{"compound": "TiHf2GeO8", "space_group": "P2", "system": "uniaxially strained by +1.5% along [001]", "method": "r2SCAN", "longest distance from Hf to its first shell of neighbours [Å]": 2.115, "mean transverse strain [%]": -0.513}
{"compound": "ordered CdSe0.25Te0.75", "space_group": "I-42m", "method": "PBEsol", "mean electron effective mass [electron masses]": 0.05}
{"compound": "BaCl2", "space_group": "Pnma", "system": "biaxially strained by -2.25% in the (100) plane", "method": "PBEsol", "mean electron effective mass [electron masses]": 0.67}
{"compound": "filled skutterudite Os4LaSb12", "method": "PET-MAD-S 1.6 (machine-learned potential)", "formation energy [eV per atom]": -0.22}
{"compound": "ZrVSi2", "space_group": "Pmmm", "system": "on the lattice of ZrHfSi2", "method": "vdW-DF-cx", "density of states within about 0.2 eV of the Fermi level [states/eV per atom]": 0.816, "mean Fermi velocity [10⁵ m/s]": 3.527}
{"compound": "ordered GaSe0.5S0.5", "space_group": "P63mc", "system": "biaxially strained by -0.75% in the (0001) plane", "method": "PBE+D3(BJ)", "volume [Å³ per atom]": 22.7}
{"compound": "Hf3Cr3C4", "space_group": "P3m1", "method": "PBEsol", "density of states within about 0.2 eV of the Fermi level [states/eV per atom]": 0.447, "spin polarisation near the Fermi level [%]": -3.63, "largest spin moment on one atom [μB]": 1.997}
{"compound": "TiMoSe2Te2", "space_group": "P3m1", "method": "rev-vdW-DF2", "volume [Å³ per atom]": 23.6}
{"compound": "ordered Sn1.5Ge0.5SiN4", "space_group": "Pm", "method": "revPBE", "calculated band gap [eV]": 1.29}
{"compound": "NbLaO4", "space_group": "P-4m2", "observed": "NbLaO4 (monoclinic fergusonite, C2/c): band gap = 4.35 eV (powder, UV-vis diffuse reflectance)", "method": "HSE06", "calculated band gap [eV]": 2.78}
{"compound": "TiSi6C7", "space_group": "R3m", "system": "biaxially strained by -1.5% in the (0001) plane", "method": "GFN1-xTB (tight binding)", "calculated smallest direct gap [eV]": 0.761}
{"compound": "HfCa2O4", "space_group": "Pbam", "method": "PBE", "formation energy [eV per atom]": -3.28}
{"compound": "Cd7S5Se2", "space_group": "I-4m2", "method": "PET-OMAD-S (machine-learned potential)", "volume [Å³ per atom]": 25.7}
{"compound": "Ni9PtRuMn", "space_group": "P4mm", "method": "MACE-MPA-0 (machine-learned potential)", "formation energy [eV per atom]": -0.02}
{"compound": "H2MnFeO4", "space_group": "Pmc21", "system": "at 2 GPa", "method": "r2SCAN", "volume [Å³ per atom]": 8.3}
{"compound": "B4 MgO", "system": "+3.38% [1-100]/[11-20] shear strain", "observed": "unstrained MgO (rocksalt, Fm-3m): band gap = 7.77 eV (300 K)", "method": "HSE06@PBE", "calculated smallest direct gap [eV]": 5.069}
{"compound": "ScAlO3", "space_group": "P3m1", "system": "under 4.5 GPa", "observed": "ScAlO3 (Pnma) at ambient pressure: volume = 9.30 Å³/atom (293 K, diffraction)", "method": "CHGNet 0.3.0 (machine-learned potential)", "volume [Å³ per atom]": 11.0}
{"compound": "NiCo2Si6", "space_group": "P-3m1", "method": "MACE-MPA-0 (machine-learned potential)", "volume [Å³ per atom]": 13.1}
{"compound": "MoNbSe3S", "space_group": "P3m1", "system": "biaxially strained by -3% in the (0001) plane", "method": "rev-vdW-DF2", "density of states at the Fermi level [states/eV per atom]": 0.511, "energy relative to the unstrained cell [meV/atom]": 25.57, "mean in-plane stress, positive in tension [GPa]": -6.858}
{"compound": "C15 HfZn2", "space_group": "Fd-3m", "observed": "volume = 16.34 Å³/atom (diffraction)", "method": "r2SCAN", "volume [Å³ per atom]": 16.1}
{"compound": "ordered In0.5Al0.5N", "space_group": "P3m1", "system": "biaxially strained by +0.75% in the (0001) plane", "method": "LDA", "lattice constant a [Å]": 3.308, "lattice constant c [Å]": 5.388, "density [g/cm³]": 5.523, "mean distance to the nearest neighbour [Å]": 1.946, "shortest distance from N to its first shell of neighbours [Å]": 1.857, "longest distance from N to its first shell of neighbours [Å]": 2.162}
{"compound": "CaF2", "space_group": "P42/mnm", "method": "LDA", "remark": "doubtful: it includes the strain energy of another functional's geometry", "energy relative to the Pnma structure [meV/atom]": 76.38}
{"compound": "Al2ScYN4", "space_group": "R-3m", "method": "PBEsol", "volume [Å³ per atom]": 10.5}
{"compound": "Zn3CaO4", "space_group": "R3m", "method": "MACE-MPA-0 (machine-learned potential)", "formation energy [eV per atom]": -1.84}
{"compound": "FeMo2", "space_group": "Fmmm", "system": "uniaxially strained by +2% along [001]", "method": "PET-OMat-S (machine-learned potential)", "energy relative to the unstrained cell [meV/atom]": 3.087, "uniaxial stress, positive in tension [GPa]": 3.525}
{"compound": "ordered MgSe0.75S0.25", "space_group": "P-43m", "method": "PET-OMat-S (machine-learned potential)", "volume [Å³ per atom]": 26.0}
{"compound": "hexagonal-diamond Ge", "space_group": "P63/mmc", "system": "+1.2% biaxial strain in the (10-10) plane", "method": "Tersoff (force field)", "energy relative to the unstrained cell [meV/atom]": 3.438, "mean in-plane stress, positive in tension [GPa]": 2.004}
{"compound": "Ca3GeS", "space_group": "Pnma", "method": "MACE-MPA-0 (machine-learned potential)", "shear modulus (Hill average) [GPa]": 19.33, "Young's modulus (Hill average) [GPa]": 49.85, "energy relative to the Imma structure [meV/atom]": -59.69, "Poisson's ratio (Hill average)": 0.290, "longitudinal speed of sound in a polycrystal [km/s]": 4.978, "transverse speed of sound in a polycrystal [km/s]": 2.709}
{"compound": "C3Si", "space_group": "P3m1", "method": "PBEsol", "calculated band gap [eV]": 0.99}
{"compound": "PbHgS2", "space_group": "R-3m", "system": "at 8 GPa", "method": "LDA", "lattice constant a [Å]": 3.900, "lattice constant c [Å]": 18.50, "density [g/cm³]": 9.649, "mean distance to the nearest neighbour [Å]": 2.694, "shortest distance from Pb to its first shell of neighbours [Å]": 2.805, "longest distance from Pb to its first shell of neighbours [Å]": 2.805}
{"compound": "VTi2HfO8", "space_group": "Imm2", "method": "LDA", "net magnetic moment [μB per atom]": 0.08}
{"compound": "P2TeO8", "space_group": "Pnnm", "method": "PBE", "calculated band gap [eV]": 0.00}